Simulation summary

Compound & Space group & Case & Theory & Remark & Result & measured \\
\hline
low quartz (SiO2) & - & biaxial ε_∥ = -1%, (0001) plane & non-SCC DFTB (tight binding) & without LO-TO splitting & ω_max(Γ) 1174 cm-1 & unstrained SiO2 (P3221): highest zone-centre phonon 1157 cm⁻¹ (1.5 K, infrared reflectivity fit) \\
rhombohedral AlInGa2O6 & No. 146 & - & MACE-MPA-0 (machine-learned potential) & without LO-TO splitting & ω_max(Γ) 647 cm-1 & - \\
vacancy-ordered double perovskite Cs2SnCl6 & - & (001) plane strained biaxially by +2.4%, remaining dimensions unchanged & GLLB-SC & doubtful & harmonic mean of the directional hole effective masses 2.575 m_e & - \\
fluorite-type LuH2 & No. 225 & biaxial ε_∥ = +0.5%, (111) plane & GGA-PBE & - & volume per atom 10.6 Å^3/atom & unstrained LuH2 (Fm-3m): volume 10.62 Å³/atom (diffraction) \\
hexagonal Mg2PBr & No. 187 & - & rev-vdW-DF2 & - & theoretical density 2.370 g/cm3; average distance from each atom to its closest neighbor 2.609 Å; a-axis length 4.343 Å; c-axis length 20.52 Å; mean first-shell distance ⟨R⟩ for the Mg site 2.634 Å & - \\
ferroelectric LiNbO3 & R3c & +2.4% biaxial strain in the (11-20) plane & PET-MAD-S 1.6 (machine-learned potential) & - & ΔE vs. the undeformed cell 8.412 meV atom⁻¹; average in-plane normal stress (+ tensile, − compressive) 5.056 GPa & - \\
KScZr2O6 & Amm2 & - & GGA-PBE & - & calculated smallest valence-to-conduction band gap at the same k-point 3.665 eV & - \\
CrOCl & - & nanosheet & WC & - & net magnetization 1.00 μ_B/atom & - \\
trigonal Mo2SSe3 & No. 164 & (0001) plane strained biaxially by +1.5%, remaining dimensions unchanged & PBE+D3(BJ) & - & calculated smallest valence-to-conduction band gap at the same k-point 1.294 eV & - \\
Ga2InN3 & P-3m1 & +1% uniaxial strain along [11-20] & PET-OMat-S+D3(BJ) (machine-learned potential) & - & volume per atom 10.7 Å^3/atom & - \\
GaAl2As3 & Cm & Cm order with 39% unlike pairs & LDA & doubtful: it includes the strain energy of another functional's geometry & formation energy from the elements -0.41 eV per atom & - \\
trigonal RuIrAgCu & No. 156 & - & r²SCAN & doubtful: it includes the strain energy of another functional's geometry & formation energy from the elements 0.19 eV per atom & - \\